Compound, Symmetry, System, Functional, Remark, top zone-centre optical mode [cm-1], measured
MoCd4, No. 229, using the MoIn4 cell parameters, r²SCAN, without LO-TO splitting, 240, -
PdNi2Ga, No. 123, using the PdNi2Al cell parameters, HSE06, without LO-TO splitting, 251, -
anatase hafnium dioxide, No. 141, at p = 3 GPa, optB88-vdW, without LO-TO splitting, 666, HfO2 (P21/c) at ambient pressure: highest zone-centre phonon 773 cm⁻¹ (Raman scattering)
HgCdSn2Sb4, I-4, -, PBEsol, without LO-TO splitting, 176, -
HfTiMnNi, No. 99, using the HfTiMnRh cell parameters, PBEsol, without LO-TO splitting, 293, -
stannic oxide, No. 61, biaxially strained by +0.5% in the (001) plane, HSE06, without LO-TO splitting, 745, "unstrained SnO2 (rutile, P42/mnm): highest zone-centre phonon 779.5 cm⁻¹ (powder, 80 K, Raman spectroscopy)"
Mg2CdHgZn2Te6, No. 3, biaxially strained by +2.4% in the (001) plane, HSE06, without LO-TO splitting, 255, -
LaPtAs, No. 109, "+3% equibiaxial strain in (110), other strain components zero", r²SCAN, without LO-TO splitting, 196, -
Sc4C2SbAs, No. 187, -, PET-OMat-S (machine-learned potential), without LO-TO splitting, 552, -
In3Al2P3As2, Imm2, +2% biaxial strain in the (001) plane, GFN1-xTB (tight binding), without LO-TO splitting, 383, -
Rb2Li2ThO4, No. 12, "+2.25% equibiaxial strain in (010), other strain components zero", PBEsol, without LO-TO splitting, 546, -
InGa, Cmcm, -, PBEsol, without LO-TO splitting, 141, -
ZrWCoSi2, No. 119, biaxially strained by +3% in the (110) plane, r²SCAN, without LO-TO splitting, 452, -
Zr4AgGa, No. 97, uniaxial [100] strain of -0.8%, r²SCAN, without LO-TO splitting, 254, -
MoPt2Ag, No. 123, -, EAM (force field), without LO-TO splitting, 197, -
CsRb2KF4, No. 44, using the CsRb2AgF4 cell parameters, PBEsol, without LO-TO splitting, 333, -